First-principles data

We ran DFT-r2SCAN on tetragonal Ag1 Al1 Cd2 Te4 (space group #82) and found that its volume is 32.9 Å^3/atom.

When orthorhombic Ca1 Cs1 O3 Tl1 (space group #63) is calculated with DFT-r2SCAN, the volume is 18.6 Å^3/atom.

We ran DFT-HSE06 on rhombohedral Cu2 Se1 Y2 (space group #166) and found that its volume is 21.3 Å^3/atom.

When Rb2Nb3Cl9 (space group C2/m) is calculated with r2SCAN+rVV10, the volume is 26.1 Å^3/atom.

When CdBeS2 (space group Pna21) is calculated with DFT-PBEsol, the volume is 18.6 Å^3/atom.

We ran DFT-r2SCAN on monoclinic praseodymium titanate and found that its volume is 12.6 Å^3/atom.

We ran DFT-r2SCAN on orthorhombic Ca2 O3 Sc1 (space group #71) and found that its volume is 12.6 Å^3/atom.

When rhombohedral Na1 Sb1 Te2 (space group #166) is calculated with HSE06+D3, the volume is 29.1 Å^3/atom.

We ran r2SCANh on orthorhombic Ag1 Sc1 Se2 (space group #19) and found that its volume is 22.3 Å^3/atom.

When SrSn3Te4 (space group R-3m) is calculated with r2SCAN+rVV10, the volume is 33.2 Å^3/atom.

We ran optB86b-vdW on monoclinic Ir5 La7 (space group #12) and found that its volume is 27.4 Å^3/atom.

We ran r2SCAN+rVV10 on beta-PbO (space group Pbcm) and found that its volume is 19.2 Å^3/atom. In the lab, PbO (Pbcm) shows a volume of 19.22 Å³/atom (diffraction).

When monoclinic Cd1 Mg2 Te3 (space group #9) is calculated with r2SCAN+rVV10, the volume is 33.8 Å^3/atom.

When tetragonal strontium peroxide (space group #139) is calculated with r2SCANh, the volume is 13.8 Å^3/atom. Experiment gives it a volume of 13.76 Å³/atom (diffraction).

When trigonal tungsten sulfoselenide (space group #164) is calculated with r2SCAN+rVV10, the volume is 19.6 Å^3/atom.

We ran r2SCAN+rVV10 on tetragonal Ni2 Sn1 Ti2 (space group #136) and found that its volume is 14.5 Å^3/atom.

We ran DFT-r2SCAN on La2Cu5Ge3 (space group Ibam) and found that its volume is 17.8 Å^3/atom.

When hexagonal O1 Se1 Sr1 Zn1 (space group #186) is calculated with DFT-r2SCAN, the volume is 20.7 Å^3/atom.

When BiSc4Te3 (space group Cmmm) is calculated with r2SCAN+rVV10, the volume is 25.6 Å^3/atom.

We ran DFT-r2SCAN on trigonal In1 Mg2 Sr3 (space group #164) and found that its volume is 35.2 Å^3/atom.

We ran DFT-HSE06 on cubic Ca6 Hf1 S8 (space group #225) and found that its volume is 24.1 Å^3/atom.

We ran r2SCAN0 on monoclinic Au1 F5 Zn2 (space group #15) and found that its volume is 13.2 Å^3/atom.

When Ag2ZnSnS4 (space group I-42m) is calculated with r2SCAN+rVV10, the volume is 22.6 Å^3/atom.

When orthorhombic O6 Pb1 Ti2 (space group #60) is calculated with DFT-HSE06, the volume is 11.1 Å^3/atom.